Calculated properties

r²SCAN predicts that Cu2La2SrO6 [I4/mmm, tetragonal] (remark: without LO-TO splitting) has a highest Γ-point phonon frequency of 614 cm^-1.
r2SCAN+rVV10 gives BaS2 [C2/c, monoclinic] (remark: without LO-TO splitting) a highest Γ-point phonon frequency of 471 cm^-1. As measured, BaS2 (C2/c) has a highest zone-centre phonon of 474 cm⁻¹ (nanostructure, Raman).
r²SCAN gives Cu2ZnSnS4 [Pmn21] (remark: without LO-TO splitting) a highest Γ-point phonon frequency of 357 cm^-1. Experiment gives Cu2ZnSnS4 (I-4) a highest zone-centre phonon of 352 cm⁻¹ (single crystal, polarised Raman scattering).
r²SCAN gives Zr2NiP2 [P63/mmc] (remark: without LO-TO splitting) a highest Γ-point phonon frequency of 427 cm^-1.
r²SCAN gives Ag2F3 [C2/c, monoclinic] (remark: without LO-TO splitting) a highest Γ-point phonon frequency of 439 cm^-1.
r²SCAN gives Sn2OCN2 [Pccn, orthorhombic] (remark: without LO-TO splitting) a highest Γ-point phonon frequency of 2163 cm^-1.
r²SCAN gives MgSc2HfO6 [R3] (remark: without LO-TO splitting) a highest Γ-point phonon frequency of 676 cm^-1.
r2SCAN+rVV10 gives Fe(C4H4N8)(SCN)2·2H2O [P-1, triclinic] (remark: without LO-TO splitting) a highest Γ-point phonon frequency of 3405 cm^-1.
r²SCAN gives Sn7La3 [Cmmm, orthorhombic] (remark: without LO-TO splitting) a highest Γ-point phonon frequency of 152 cm^-1.
r2SCAN+U gives Ti3Ni3Te2O16 [Cm, monoclinic] (remark: without LO-TO splitting) a highest Γ-point phonon frequency of 772 cm^-1.
r²SCAN predicts that NiAs-type CrTe [P6_3/mmc, hexagonal] (remark: without LO-TO splitting) has a highest Γ-point phonon frequency of 204 cm^-1.
r²SCAN gives Nb2SnMg2O8 [C2/c, monoclinic] (remark: has imaginary modes; without LO-TO splitting) a highest Γ-point phonon frequency of 793 cm^-1.